the rubidium silver selenide RbAg3Se2 in C2/m was studied in DFT-r2SCAN, where its mean atomic volume equals 25.1 Å³/atom. Experiment gives it a volume of 24.75 Å³/atom (diffraction).
Within r2SCAN+rVV10, MgPtTeO6 in P312 is found to have a mean atomic volume of 12.2 Å³/atom.
9R-BaMnO3 in R-3m was studied in r2SCAN+U, where its mean atomic volume equals 13.0 Å³/atom. Experiment gives it a volume of 12.93 Å³/atom (diffraction).
Within DFT-r2SCAN, NaLiZnO2 in P3m1 is found to have a mean atomic volume of 10.7 Å³/atom.
the zinc manganese chloride ZnMnCl4 in Fdd2 was studied in r2SCAN+U, where its mean atomic volume equals 21.7 Å³/atom.
HfMoSn4 intermetallic in I4/mcm was studied in DFT-r2SCAN, where its mean atomic volume equals 22.7 Å³/atom.
Within DFT-HSE06, Sr2CaZnSn2 in Pmc21 is found to have a mean atomic volume of 30.9 Å³/atom.
the potassium titanium fluoride KTi2F7 in C2 was studied in r2SCAN+U, where its mean atomic volume equals 16.2 Å³/atom.